Calculated properties

Compound  Symmetry  experiment  Method  Longitudinal sound speed [km/s]  Transverse sound speed c_T [km/s]  Θ_D [K]
face-centered cubic gold  -  longitudinal speed of sound 3240 m/s (293 K, hard drawn), transverse speed of sound 1.2 km/s (approximate), Debye temperature 165 K (low-temperature value)  OFR2  3.17  1.01  131
pyrite-type PtSb2  Pa-3  Debye temperature 330 K (pyrite, single crystal, 0 K, calorimetric, approximate)  revPBE+D3  4.38  2.42  284
1T-hafnium ditelluride  -  -  vdW-DF3-opt2  2.71  1.66  173
Eu  Im-3m  Eu (bcc, Im-3m): Debye temperature 127 K  vdW-DF3-opt2  2.13  1.22  111
alpha-titanium silicon carbide  -  longitudinal speed of sound 9100 m/s (312 MAX phase), transverse speed of sound 5.61 km/s (polycrystal), Debye temperature 620 K (calorimetric, T^3 term of the heat capacity)  vdW-DF2  8.62  5.28  743
spinel cadmium chromium selenide  -  Debye temperature 360 K (spinel, 90 K)  MS2  4.46  2.25  264
hcp Sc  P63/mmc  longitudinal speed of sound 5.57 km/s, transverse speed of sound 3.07 km/s (polycrystal, transducer transit time), Debye temperature 360 K (low-temperature value)  revPBE  5.56  3.15  354
Ca3Al2Si3O12  Ia-3d  longitudinal speed of sound 9.31 km/s (grossular (garnet)), transverse speed of sound 5.5 km/s (from the shear modulus), Debye temperature 819 K (298 K, from elastic constants)  LDA  9.29  5.39  826